AcPd(100) surface [Fm-3m, no. 225] by DFT (PBE) → vacuum work function 3.07 eV
Cd(OH)2·2H2O [C2/m] by a hybrid's calculation of manganese's light (HSE06 ΔSCF on r2SCAN+U's structure, scaled to measurement) → Mn²⁺ emission energy 1.66 eV
AlAsIn<sub>2</sub>Se<sub>3</sub> [Cm, no. 8] by HSE06+D3 → theoretical E<sub>g</sub> 1.50 eV
NdCuO2 [P63/mmc] by r2SCAN meta-GGA → mean surface energy of the equilibrium morphology 0.89 J m⁻², fractional area of the dominant set of symmetry-equivalent faces on the Wulff polyhedron 47 %, flatness of the Wulff construction 1, elongation ratio of the Wulff shape 1.6, particle sphericity from the Wulff construction 0.91, formation energy at a particle size of 5 nm -2.324 eV per atom